DFT results

stannite Cu2HgGeS4, sheared by +1.12% between the [001] and [110] axes by r²SCAN (remark: without LO-TO splitting) → highest zone-center phonon 373 cm-1
t-selenium, sheared by +2.25% between the [0001] and [1-100] axes by PET-MAD-S 1.6+D3(BJ) (machine-learned potential) (remark: without LO-TO splitting) → highest zone-center phonon 221 cm-1 [expt.: unstrained Se (trigonal, P3121): highest zone-centre phonon = 237 cm⁻¹ (A1 Raman)]
pyrochlore lutetium titanate in Fd-3m, under uniaxial strain of -0.5% in the [001] direction by r²SCAN (remark: without LO-TO splitting) → highest zone-center phonon 807 cm-1
cubic Rh7Ga in Fm-3m, under uniaxial strain of +2.4% in the [001] direction by HSE (remark: without LO-TO splitting) → highest zone-center phonon 260 cm-1
orthorhombic CBrN in Pmmn, under 8 GPa by rVV10 (remark: without LO-TO splitting) → highest zone-center phonon 2186 cm-1 [expt.: CBrN (Pmmn) at ambient pressure: highest zone-centre phonon = 2190 cm⁻¹ (polycrystal, 78 K, Raman)]
orthorhombic VNbMo6 in Amm2 by GGA-PBEsol (remark: without LO-TO splitting) → highest zone-center phonon 278 cm-1
monoclinic Si7C in Pm, in the Ge7C lattice by r²SCAN (remark: without LO-TO splitting) → highest zone-center phonon 609 cm-1
solid hydrogen peroxide (HO) by HSE06+D3 (remark: without LO-TO splitting) → highest zone-center phonon 3424 cm-1
cubic HfPtNiIn in F-43m by GGA-PBEsol (remark: without LO-TO splitting) → highest zone-center phonon 162 cm-1
rhombohedral ordered In0.25Ga0.75Te0.5Se0.5 in R3m, under biaxial strain of +1% in the (0001) plane, other dimensions fixed by PET-OMat-S+D3(BJ) (machine-learned potential) (remark: without LO-TO splitting) → highest zone-center phonon 276 cm-1
rhombohedral LaAuO2 in R-3m by r²SCAN (remark: without LO-TO splitting) → highest zone-center phonon 638 cm-1
tetragonal Li2CdSiSe4 in I-42m by PET-OMAD-S (machine-learned potential) (remark: without LO-TO splitting) → highest zone-center phonon 434 cm-1